Calculations on Ca1 Cu1 F4 (I4/mcm) with HSE06 (remark: the magnetic order is undecided) yield a net magnetic moment of 0.00 μB per atom. With r2SCAN, we obtain for Mg2 N3 V1 (Cc) a bulk modulus of 144 GPa. With r2SCAN, we obtain for Pb1 Pr1 Rh2 (Fm-3m) a shear modulus of 22 GPa and a Young's modulus of 62 GPa. Calculations on O4 Y2 (C2/m) with r2SCAN yield a depth of the self-trapped hole's level of 2.07 eV and a hole self-trapping energy of 0.81 eV. With r2SCAN+rVV10, we obtain for Ba1 Li1 Mg11 (C2/m) a bulk modulus of 33 GPa. With r2SCAN+U, we obtain for Mn16Si15O44(PO4) (P1) a volume of 11.6 Å³ per atom. Calculations on helium at an interstitial site in Ni1 Ru5 (Amm2) with r2SCAN yield a change of the cell's net moment with one He atom added of 0.00 μB. With PBEsol, we obtain for Mg1 N6 Zr5 (C2/m) a bulk modulus of 248 GPa. With HSE06, we obtain for Ni7VS16 (R-3) a calculated band gap of 1.92 eV. Calculations on N1 Ta1 Zr1 (P4/nmm) (compare: mixture) with PBEsol against the same mixture relaxed again yield an energy in PBEsol above the mixture of its competing phases of 28 meV per atom. With r2SCAN, we obtain for the (0001) surface of Ta5N6 (P63/mcm) a work function of 3.80 eV. With r2SCAN, we obtain for CaMgAu5 (I-4m2) a shear modulus of 24 GPa and a Young's modulus of 67 GPa. Calculations on Ca2Bi2Se5 (P-3m1) with r2SCAN+rVV10 yield an elongation of the equilibrium shape of 1, a flatness of the equilibrium shape of 3.72, a share of the equilibrium shape on its main form of face of 62 %, a mean surface energy of the equilibrium shape of 0.29 J/m², a formation energy of a 5 nm particle of -1.178 eV per atom and a sphericity of the equilibrium shape of 0.67. With PBEsol, we obtain for Y3Ga5O12 (Ia-3d) a density of 5.82 g/cm³ and an energy above competing phases of -42 meV/atom. Experiment gives it a density of 5.79 g/cm³ (single crystal). With r2SCAN, we obtain for N3 Sc4 Zn1(10-10) surface (P6_3/mmc) a surface energy of 1.31 J/m². With r2SCANh, we obtain for Mg15 P32 Sn16 Zn1 (I-4) a calculated band gap with spin-orbit coupling of 2.20 eV, a density of 3.49 g/cm³ and an energy above competing phases of 1 meV/atom. With r2SCAN+rVV10, we obtain for Bi1 O6 Sc1 Te1 (P-31c) an electrons' distance to the next band at their edge of 1.15 eV, a holes' least distance to the next band, among the states near their edge of 1.07 eV, a hole mass in the lightest direction of 0.55 mₑ, a hole mass in the heaviest direction of 0.73 mₑ, a distance from the holes' edge to the other spin's of 0.00 eV and a holes' distance to the next band at their edge of 1.21 eV. With r2SCAN, we obtain for As1 K1 Mg1 O4 (Pna2_1) a volume of 15.9 Å³ per atom. Calculations on Ba2CuScO4 (P4/mmm) with r2SCAN+U yield a volume of 17.0 Å³ per atom. Calculations on InGa3As4 (P-43m) with G0W0 from r2SCAN (with r2SCAN's spin-orbit coupling added) yield a calculated least direct gap by G0W0 with spin-orbit coupling of 0.93 eV and a calculated excess of the least direct gap over the band gap by G0W0 with spin-orbit coupling of 0.00 eV. Calculations on Bi1 Te1 Th1 (P4/nmm) with r2SCAN+rVV10 yield a density of 10.13 g/cm³, an energy above competing phases of -32 meV/atom, a cohesive energy of 4.89 eV/atom and a states at Fermi level of 0.48 per eV per atom. Calculations on C15 ZrFe2 (Fd-3m) with r2SCAN yield a density of 7.53 g/cm³, an energy above competing phases of -80 meV/atom, a cohesive energy of 5.21 eV/atom and a states at Fermi level of 0.60 per eV per atom. Experiment gives ZrFe2 (Fd-3m) a density of 7.69 g/cm³. With r2SCAN, we obtain for the (111) surface of monoclinic AlNbO4 (C2/m) a surface energy of 0.67 J/m². Calculations on γ-Y2Si2O7 with r2SCAN yield an electronic permittivity of 3.09, a lowest optical vibration at Γ of 68 cm⁻¹ and a highest vibration at Γ, with the longitudinal shift of 1151 cm⁻¹. Calculations on Ba7 Ca1 O32 Sn12 (Cm) with r2SCANh yield a formation energy of -2.27 eV per atom. With r2SCAN+rVV10, we obtain for Ga15 Ge4 Ru1 Sb8 Te4 (Cm) a formation energy of -0.15 eV per atom. Calculations on Al3 O7 Sm1 Sr1 (Cmm2) with r2SCAN yield a volume of 13.2 Å³ per atom. Calculations on Ca3 Sn1 Te4 (R-3m) with HSE06 yield a calculated least direct gap of 1.92 eV and a calculated band gap with spin-orbit coupling of 1.70 eV. Calculations on As1 Si1 Zr4(3 3 2) surface (P4/mcc) with r2SCAN yield a surface energy of 1.95 J/m². With r2SCAN+rVV10, we obtain for Ba11 Sb10 (Immm) a volume of 39.2 Å³ per atom. In experiments on Ba11 Sb10 (Immm), the volume is 38.60 Å³/atom (diffraction). Calculations on HfVIr (Cmcm) with r2SCAN yield a volume of 16.1 Å³ per atom. Calculations on α-BiNbO4 with an optimally tuned hybrid with spin-orbit coupling yield a calculated band gap of 4.49 eV. In the lab, it shows a band gap of 3.08 eV (powder, diffuse reflectance).